Computed values

## MgTiO3 (space group C2/m)
DFT-PBEsol results
remark: without LO-TO splitting
ω_max(Γ): 836 1/cm
measured: MgTiO3 (R-3): highest zone-centre phonon = 714 cm⁻¹ (powder, 293 K, Raman spectroscopy)

## PbHg4S5 (space group No. 44), +2% (100) biaxial strain
DFT (LDA) results
computed minimum direct band gap: 1.111 eV

## GaAl3O6 (space group R3), -0.75% biaxial strain in the (0001) plane
MACE-MPA-0 (machine-learned potential) results
lowest optical phonon frequency at Γ (imaginary shown as negative): 212.5 1/cm

## 33R-SiC (space group No. 160), uniaxially strained by -1.6% along [0001]
GFN1-xTB (tight binding) results
computed minimum direct band gap: 3.050 eV
measured: unstrained SiC (3C, F-43m): smallest direct gap = 6.0 eV (298 K)

## RuCoNiSi6 (space group P3m1)
DFT-PBE results
density of states within about 0.2 eV of the Fermi energy: 0.370 states/eV per atom

## 1T-SnSe2, -2% (0001) biaxial strain
GW (G₀W₀@PBE) results
computed electronic band gap: 0.89 eV
measured: unstrained SnSe2 (CdI2 type (C6), P-3m1): band gap = 1.0 eV (indirect)

## Ni5Ge2Al3 (space group No. 123)
PET-OMat-S (machine-learned potential) results
Voigt–Reuss–Hill shear modulus: 26.45 GPa
isotropic Young's modulus in the Voigt–Reuss–Hill (VRH) scheme: 74.76 GPa
c11: 176.5 GPa
c12: 132.4 GPa
c13: 127.3 GPa
c33: 168.1 GPa

## P2MoO8 (space group No. 58)
DFT-PBE results
cell volume per atom: 13.9 Å3/atom

## DyMnZn4 (space group No. 51)
DFT-PBE results
cell volume per atom: 17.6 Å3/atom

## TaNb3O8 (space group No. 47)
TPSS results
remark: doubtful: it includes the strain energy of another functional's geometry
enthalpy of formation: -2.56 eV/atom

## NiAl7 (space group No. 139)
DFT-PBEsol results
lowest optical phonon frequency at Γ (imaginary shown as negative): 79.02 1/cm

## SrBaRhO4 (space group No. 107)
MACE-MPA-0 (machine-learned potential) results
enthalpy of formation: -2.05 eV/atom

## Zr3TiN4 (space group R-3m)
LAK results
computed electronic band gap: 0.00 eV

## MgZnO2 (space group No. 160), -1.2% (0001) biaxial strain
PBEsol+D3(BJ) results
cell volume per atom: 11.5 Å3/atom

## KNa2AgO2 (space group No. 107)
DFT-PBEsol results
enthalpy of formation: -1.00 eV/atom

## PtNi2 (space group No. 164)
DFT-PBE results
cell volume per atom: 12.8 Å3/atom